Simulation summary

[HSE06] SrAg2SeTe [P3m1], (11-20) surface, 4.5 Å film: calculated direct band gap = 2.256 eV
[HISS] magnesium tin nitride (100) surface [Pna21], 11.8 Å film: calculated direct band gap = 1.857 eV [measured: bulk MgSnN2 (alloy, Fm-3m): band gap 2.3 eV]
[HSE06] LuHOSe (010) surface [P21/m], 3.9 Å film: calculated direct band gap = 3.962 eV
[r2SCAN] cesium gold fluoride CsAu2F7 [C2/c]: calculated direct band gap = 2.429 eV